[PBE0] Ag2MgSnS4 [Ama2]: computed direct band gap = 2.128 eV
[optB88-vdW] MgZnHg2Te4 [I-42m] (remark: without LO-TO splitting): highest Γ-point phonon frequency = 249 cm-1
[rev-vdW-DF2] HfSn2S4Se2 [P-3m1]: mean atomic volume = 23.8 Å^3/atom
[r²SCAN] RuNiAg2Al6 [Amm2]: formation energy from the elements = -0.24 eV per atom
[MS-B86bl] Sc3AgZn2 [P-3m1]: formation energy from the elements = -0.39 eV per atom
[r²SCAN] Li4PtO4 [I4/m]: formation energy from the elements = -1.55 eV per atom
[PBEsol+D3(BJ)] Rb4Mg2SnSi [Amm2]: formation energy from the elements = -0.13 eV per atom
[HSE06] Mg2ZrPbO6 [R3], +3% biaxial strain in the (0001) plane, other dimensions held: computed Eg = 3.64 eV
[HSE06] Ag3TlTiS4 [P-43m]: computed direct band gap = 3.078 eV, G_VRH = 6.90 GPa, E_VRH = 19.37 GPa, C11 = 54.60 GPa, C12 = 23.23 GPa, C44 = 3.69 GPa
[r²SCAN] SrLaZn2Si2 [Pmma]: calculated density = 4.960 g/cm³, average nearest-neighbor distance = 2.719 Å
[PET-OMat-S (machine-learned potential)] Ca2Co3P [R-3m]: C44 = 21.00 GPa, Poisson's ratio (Hill) = 0.370, longitudinal wave velocity of the polycrystalline aggregate = 4.942 km/s, transverse wave speed cT in a polycrystalline solid = 2.247 km/s, Debye temperature from elastic wave velocities = 306.7 K
[r²SCAN] BaSrAl4S4Se4 [C222]: computed Eg = 3.86 eV
[PET-OMat-S (machine-learned potential)] HfZrB4 [P6/mmm], biaxial ε∥ = -3%, (10-10) plane: elastic strain energy = 36.58 meV atom⁻¹, average in-plane stress (tensile positive) = -20.30 GPa
[LDA] Zn3SSeTe [Imm2], +3% strain applied along the [010] axis: computed direct band gap = 0.804 eV
[r²SCAN] Sb2S3 [R-3c], at 1.5 GPa: mean atomic volume = 25.9 Å^3/atom; vs lab value: Sb2S3 (Pnma) at ambient pressure: volume = 24.22 Å³/atom (128 K, diffraction)
[SCAN] CaSnAs2O8 [C2/m]: average electron effective mass = 0.44 m_e
[r²SCAN] AgGaSe2 [P42/m], constrained to the AgAlSe2 lattice: G_VRH = 4.09 GPa, E_VRH = 10.95 GPa, C11 = 18.06 GPa, C12 = 3.67 GPa, C13 = 6.25 GPa
[r2SCAN+rVV10] C7H10N2O2 [P-1], at 6 GPa: mean atomic volume = 6.7 Å^3/atom; vs lab value: C7H10N2O2 (P-1) at ambient pressure: volume = 8.66 Å³/atom (150 K, diffraction)
[LDA] BaAl2HfO6 [R32]: harmonic mean of the directional hole effective masses = 1.050 m_e
[r²SCAN] Hf6Bi2P [P-62m]: computed Eg = 0.00 eV
[MACE-MPA-0 (machine-learned potential)] Nb2CrB6 [P6/mmm]: lowest optical-branch frequency at the BZ center (negative for an imaginary mode) = 130.3 cm-1
[r²SCAN] MgHgZn3Te5 [Imm2]: mean atomic volume = 30.9 Å^3/atom
[HSE06] Cs2Rb2KCuSb2 [R-3m], +2% (10-10) biaxial strain, out-of-plane dimension fixed: computed Eg = 1.16 eV
[HSE06] hcp Ru: computed Eg = 0.00 eV; vs lab value: band gap = 0 eV (a metal, no gap)
[HSE06+D3(BJ)] GaAlAs2 [P63mc]: computed Eg = 0.00 eV
[MACE-MPA-0 (machine-learned potential)] K2ZrTaC6 [Fm-3m]: lowest optical-branch frequency at the BZ center (negative for an imaginary mode) = -52.42 cm-1
[LDA] NbSnPtS6 [P3m1]: N(E) within ~0.2 eV of EF = 0.270 states/eV per atom
[SevenNet-l3i5 (machine-learned potential)] Zn3BN3 [P4/mmm]: formation energy from the elements = -0.04 eV per atom
[r²SCAN] LaY5Sc2O12 [P1]: a-axis length = 6.605 Å, b lattice parameter = 6.607 Å, c-axis lattice parameter = 6.667 Å, calculated density = 4.950 g/cm³, average nearest-neighbor distance = 2.165 Å, shortest bond length from Y to its first coordination sphere = 2.218 Å
[r2SCAN+rVV10] WPtTe4 [P2/m]: computed Eg = 0.00 eV
[MACE-MPA-0 (machine-learned potential)] IrPTe [Pmn21]: lowest optical-branch frequency at the BZ center (negative for an imaginary mode) = 86.64 cm-1
[PBEsol] Ba2CuBr6 [I4/mmm]: mean atomic volume = 28.7 Å^3/atom